First-principles data

Formula, Symmetry, Case, Theory, Remark, Result, measured
Sn5S2Se3, "R-3m, No. 166", -3% axial strain in the [100] direction, DFT (PBE), -, unit-cell edge length a 4.140 Å; length of lattice vector c 52.26 Å; density ρ 5.641 g cm⁻³; average distance from each atom to its closest neighbor 2.942 Å; shortest Se–X distance (X in the first shell) 2.998 Å; longest Se bond length in the first coordination shell 3.016 Å, -
BaSrCr2O6, "P63/mmc, No. 194", -, DFT (r2SCAN), -, "calculated lowest unoccupied minus highest occupied band energy on the Brillouin-zone sampling grid (can exceed the band gap, 0 if smaller than 0.1 eV) 0.00 eV", -
alpha-cristobalite SiO2, P41212, +1.2% biaxial strain in the (001) plane, CHGNet 0.3.0 (machine-learned potential), -, volume per atom 16.0 Å³ per atom, unstrained SiO2 (P41212): volume 14.27 Å³/atom (diffraction)
Sn2SeTe, "R-3m, No. 166", keeping the Pb2SeTe lattice, DFT (PBEsol), -, wavenumber of the lowest-lying optical phonon at the Brillouin zone centre (negative if imaginary) -49.38 cm⁻¹, -
KNaH2Te2, Pm, -, DFT (PBE), -, volume per atom 28.9 Å³ per atom, -
ScRuZn2, "Fm-3m, No. 225", -, SevenNet-0 (machine-learned potential), -, wavenumber of the lowest-lying optical phonon at the Brillouin zone centre (negative if imaginary) -34.41 cm⁻¹, -
CdCoO2, R-3m, -, DFT (r2SCAN), -, magnetic moment per atom 0.75 μ_B/atom, -
cubic strontium titanate, -, at 4.5 GPa, rigid-ion Morse (force field), -, bulk modulus 190 GPa, SrTiO3 (Pm-3m) at ambient pressure: bulk modulus 174.1 GPa (adiabatic)
Hg3Zn2S3Se2, Cm, -, DFT (r2SCAN), -, volume per atom 24.5 Å³ per atom, -
CdZnO2, "R3m, No. 160", at 8 GPa, mBJ, -, calculated band-gap energy 1.63 eV, -
ScNbAs2, "P-6m2, No. 187", -, SevenNet-0+D3(BJ) (machine-learned potential), -, modulus of rigidity (Hill average) 31.70 GPa; polycrystalline Young's modulus (Hill) 87.07 GPa; c11 132.8 GPa; c12 95.65 GPa; c13 107.5 GPa; c33 157.4 GPa, -
CdHgSSe, "R3m, No. 160", -0.5% axial strain in the [0001] direction, DFT (PBEsol), -, mean lateral strain ε_lat 0.156 %, -
L11 CoPt, -, -, SCAN, -, average DOS within approximately ±0.2 eV of the Fermi level 0.818 states/eV per atom; average band velocity magnitude at EF 4.678 10⁵ m/s; spin polarisation in the vicinity of the Fermi level -61.24 %; largest atomic spin magnetic moment 2.027 Bohr magnetons, "CoPt (CuAuI type, P4/mmm): ordered moment 1.6 μB (for Co, atomically ordered)"
BrF3 (bromine trifluoride), "Cmc21, No. 36", -, PBE+D3(BJ), -, volume per atom 17.0 Å³ per atom, volume 16.07 Å³/atom (diffraction)
NbSeTe, R3m, -, DFT (LDA), -, density of states at the Fermi level 0.928 states/eV per atom; average band velocity magnitude at EF 2.771 10⁵ m/s, -
MoReTe4, "C2/m, No. 12", -, r²SCAN+rVV10, doubtful: it includes the strain energy of another functional's geometry, formation energy -0.08 eV atom⁻¹, -
V2S5 (vanadium pentasulfide), "P2/m, No. 10", at 1.5 GPa, DFT (r2SCAN), doubtful: it includes the strain energy of another functional's geometry, enthalpy with the I4/mmm phase taken as zero -175.2 meV/atom, -
Ge7C, Amm2, -, MACE-MPA-0 (machine-learned potential), -, modulus of rigidity (Hill average) 31.30 GPa; polycrystalline Young's modulus (Hill) 81.86 GPa; isotropic Poisson ratio (VRH) 0.308; Vickers hardness predicted by an empirical model 4.726 GPa; polycrystalline P-wave velocity 4.589 km s⁻¹; polycrystalline shear wave velocity 2.418 km s⁻¹, -
Pb3S2Te, "Cmmm, No. 65", -, PET-OMat-S (machine-learned potential), -, volume per atom 30.1 Å³ per atom, -
Pd3Ta, "I4/mmm, No. 139", keeping the Pd3Cu lattice, DFT (r2SCAN), -, average DOS within approximately ±0.2 eV of the Fermi level 0.315 states/eV per atom; average band velocity magnitude at EF 5.922 10⁵ m/s, -
MoSi3C4, "Cm, No. 8", -1% axial strain in the [001] direction, MACE-MPA-0 (machine-learned potential), -, volume per atom 11.0 Å³ per atom, -
ZrO2 (zirconia), "P42/nmc, No. 137", +2% axial strain in the [110] direction, GW (G0W0 from PBE), -, calculated minimum direct band gap 5.478 eV, "ZrO2 (tetragonal, P42/nmc): smallest direct gap 5.87 eV (film, nanostructure, 5 nm layers in Al2O3 nanolaminate, Al2O3 absorption subtracted, optical transmission and reflection)"
ferroelectric LiNbO3, R3c, "-3% uniaxial strain along [11-20], other dimensions held", DFT (PBEsol), -, calculated band-gap energy 3.47 eV, unstrained LiNbO3 (R3c): optical gap 3.83 eV (optical absorption)
stannite-type copper manganese tin sulfide, -, -, DFT (r2SCAN), -, average DOS within approximately ±0.2 eV of the Fermi level 0.030 states/eV per atom; spin polarisation in the vicinity of the Fermi level 17.25 %; largest atomic spin magnetic moment 4.297 Bohr magnetons, "ordered moment 4.28 μB (single crystal, for Mn, 2 K, single-crystal neutron diffraction)"
Zn4ReGa, "F-43m, No. 216", -, MACE-MPA-0 (machine-learned potential), -, volume per atom 13.9 Å³ per atom, -
ReSTe, "R3m, No. 160", -, PBE+D3(BJ), -, volume per atom 20.1 Å³ per atom, ReSTe (F-43m): volume 21.19 Å³/atom (diffraction)
Sn2GeC, "P-4m2, No. 115", +1% biaxial strain parallel to (001), DFT (PBEsol), -, average band velocity magnitude at EF 3.645 10⁵ m/s; E(ε) − E(0) 1.302 meV/atom; mean in-plane stress σ∥ (positive = tensile) 1.112 GPa, -
GeSi3C6, "Cm, No. 8", +1% biaxial strain parallel to (001), DFT (PBE), -, longest Ge bond length in the first coordination shell 2.430 Å; (001) out-of-plane strain -0.604 %, -
NiPb3P4, "I-42m, No. 121", +1% biaxial strain parallel to (100), DFT (PBE), -, average DOS within approximately ±0.2 eV of the Fermi level 0.296 states/eV per atom; E(ε) − E(0) 1.073 meV/atom; mean in-plane stress σ∥ (positive = tensile) 0.626 GPa, -
HfZrTiN3, "Imm2, No. 44", -1.5% biaxial strain parallel to (001), DFT (PBEsol), -, average DOS within approximately ±0.2 eV of the Fermi level 0.369 states/eV per atom; E(ε) − E(0) 8.736 meV/atom; mean in-plane stress σ∥ (positive = tensile) -8.617 GPa, -
SiS2-type beryllium chloride, -, -, DFT (PBEsol), -, mh* (harmonic average over directions) 2.975 m_0, -
rutile MnF2, P42/mnm, -, DFT (PBE), -, polycrystalline shear wave velocity 2.643 km s⁻¹; ΘD (elastic) 371.2 K, "transverse speed of sound 2.802 km/s (rutile, 298 K, isotropic Hill average from single-crystal elastic constants, ultrasonic pulse), Debye temperature 397.5 K (rutile, 298 K, from elastic constants, from Hill average sound velocities at room temperature, ultrasonic pulse)"